Computed values

1. YZrPd6 in P4/mmm, tetragonal: phonons alone in r2SCAN, at 300 K r2SCAN electron mean free path at 300 K, including any spin-orbit correction 41.1 nm, phonon-limited electrical resistivity at 300 K (r2SCAN, including any spin-orbit correction) 6.19 μΩ·cm
2. Sb2TeS2 in R3m, rhombohedral: r2SCAN+rVV10 enthalpy of formation -0.2 eV per atom
3. Zn2CoMn9N12 in Fmmm, orthorhombic: DFT (r2SCAN) calculated energy band gap 0.0 eV
4. Rb2O2(010) in Immm, orthorhombic: DFT (r2SCAN) γ_surf 0.3 J/m²
5. Ge3SiS8 in I-4, tetragonal: optB86b-vdW net magnetic moment μ 0.0 μB per atom
6. PbSn2O6 in P42/mnm: DFT (r2SCAN) net magnetic moment μ 0.0 μB per atom
7. stoppaniite (Be3Fe2Si6O18): r2SCAN+U net magnetic moment μ 0.0 μB per atom
8. LiAg2SbO4 in P2/m, monoclinic: hybrid DFT (HSE06) average volume per atom 13 Å³ per atom
9. CaAl2O4 in P2_1/m, monoclinic: G₀W₀@r2SCAN calculated lowest direct G₀W₀ quasiparticle gap including SOC 7.84 eV, lowest direct bandgap relative to the fundamental bandgap (one-shot GW with spin-orbit interaction) 0.09 eV
10. Mn6Fe7 in R-3m, rhombohedral: DFT (r2SCAN) G 83 GPa, Young's modulus 202 GPa
11. Mn2Ge3O8 in C2/m, monoclinic: r2SCAN+U enthalpy of formation -2.0 eV per atom
12. Cs3VSe4 in Pnma, orthorhombic, temperature: 300: DFT (r2SCAN) LTC in the direction of easiest heat flow at 300 K from the phonon Boltzmann equation at the r2SCAN level 0.26 W m-1 K-1, direction-averaged phonon thermal conductivity of the isotopically pure crystal at 300 K from the Boltzmann transport equation with r2SCAN 0.22 W m-1 K-1, Γ_4ph/Γ_total of heat-carrying phonons at 300 K (r2SCAN, BTE) 29.0 %, r2SCAN BTE mean free path Λ_50 at 50% thermal conductivity accumulation at 300 K 2.3 nm, κ_ph,a (300 K, r2SCAN BTE) 0.19 W m-1 K-1, BTE-calculated b-direction phonon thermal conductivity κ_ph at 300 K in r2SCAN 0.26 W m-1 K-1
13. Hf4NbN5 in I4/m, tetragonal: DFT (PBEsol) Allen–Dynes logarithmic average frequency 21.2 meV, London penetration depth λ_L in the clean limit 39 nm, superconducting coherence length in the clean limit 113 nm, superconducting gap anisotropy on the Fermi surface 66 %, product λ⟨ω²⟩ of EPC constant and mean square phonon frequency 796 meV²
14. Y2ZrN3 in P-3m1, trigonal: DFT (r2SCAN) photon-energy span of the optically clear window above the lowest-lying plasmon mode 0.62 eV, energy width of the hyperbolic regime 0.00 eV, chroma 41, L* 37, CIELAB a* 36, CIELAB b* -20
15. BaB2Se6 in Cmce, orthorhombic, temperature: 300, bands: hse06, carriers: holes, doping: 19: AMSET (r2SCAN's bands fitted to HSE06's, with spin-orbit coupling) p-type carrier mobility at 300 K computed with AMSET 9 cm² V⁻¹ s⁻¹, AMSET hole mobility along the second-best axis at 300 K 7 cm² V⁻¹ s⁻¹, POP share of the total hole scattering rate at 300 K (pure crystal) 99 %, inverse hole lifetime due to polar phonons in the impurity-free crystal at 300 K 274.0 per ps, AMSET-calculated mobility at 300 K for a hole concentration of 10¹⁹ cm⁻³ 26 cm² V⁻¹ s⁻¹, AMSET electrical conductivity at 300 K for a hole concentration of 10¹⁹ cm⁻³ 42 S/cm
16. Mn2OsN(0001) in P-6m2, hexagonal, no spin: DFT (r2SCAN) work function φ 5.7 eV
17. Mg3WO6 in R3: r2SCAN+U enthalpy of formation -2.8 eV per atom
18. LiAgTe6(1-12) in P1, triclinic: r2SCAN+rVV10 γ_surf 0.4 J/m²
19. LiMo3O6 in P6_322, hexagonal: DFT (r2SCAN) enthalpy of formation -2.0 eV per atom
20. HgSiSe3 in C222_1, orthorhombic: DFT (r2SCAN) mass density 5.57 g/cm³, energy above the lowest-energy combination of other phases 17 meV atom⁻¹, energy of cohesion 2.95 eV per atom
21. chalcopyrite BeSiAs2 in I-42d, temperature: 300: r2SCAN+rVV10 c-axis κ_lat at 300 K from first-principles Boltzmann transport (r²SCAN) 129.42 W m-1 K-1
22. Sr2C12HF in P-6m2, hexagonal: phonons alone in r2SCAN, at 300 K r2SCAN electron mean free path at 300 K, including any spin-orbit correction 19.4 nm, phonon-limited electrical resistivity at 300 K (r2SCAN, including any spin-orbit correction) 8.47 μΩ·cm
23. CsCu3Se3 in Pm-3n, cubic: r2SCAN, from the optical spectrum Drude plasma energy ħω_p 2.71 eV
24. wurtzite HgTe: r2SCAN+rVV10 average volume per atom 35 Å³ per atom [experiment: HgTe (F-43m): volume 33.70 Å³/atom (diffraction)]
25. Ba6Gd2Te3O18 in I4/mmm, tetragonal: DFT (r2SCAN) enthalpy of formation -2.6 eV per atom
26. Ca2Zr3C2O3 in R-3m, rhombohedral, spin-orbit: if heavy: DFT (r2SCAN) electrical resistivity due to phonon scattering at 300 K along the least resistive direction 15.52 μΩ·cm, ratio of the largest to the smallest principal resistivity 521.20, ρ_ph(77 K) from Ziman's formula (r2SCAN, with any SOC correction) 1.57 μΩ·cm, r2SCAN phonon-limited temperature coefficient of resistivity α at 300 K with any correction for spin-orbit coupling 0.467 % per K, electron Drude lifetime τ_D at T = 300 K from r2SCAN, with spin–orbit correction if any 16.2 fs, ω_p (r2SCAN + SOC correction, if any) 3.60 eV
27. NH4In4IBr4 in Cm, monoclinic: r2SCAN+rVV10 average volume per atom 24 Å³ per atom
28. VTc4Si3(321) in I4/mcm, tetragonal: DFT (r2SCAN) work function φ 4.7 eV
29. CaBi3O6 in R-3, rhombohedral: DFT (r2SCAN) average volume per atom 16 Å³ per atom
30. spinel ZnGa2O4: hybrid DFT (HSE06) conduction-band DOS effective mass from HSE06 0.28 m_e, HSE06 Fermi surface complexity factor for electrons 1, smallest principal electron effective mass (HSE06) 0.28 m_e, maximum eigenvalue of the electron effective mass tensor at the HSE06 level 0.28 m_e, assured Fermi surface complexity factor for electrons from HSE06 1, assured electron density-of-states effective mass (HSE06) 0.28 m_e
31. PbMoO4 in P21/c: r2SCAN+U mass density 7.27 g/cm³, energy above the lowest-energy combination of other phases 53 meV atom⁻¹ [experiment: PbMoO4 (I41/a): density 6.95 g/cm³ (X-ray density)]
32. BaAu2SiSe4 in I222, orthorhombic: HSE06 with spin-orbit coupling where it matters, averaged at 300 K, over all directions ⟨m_h*⟩ (HSE06) 0.42 m_e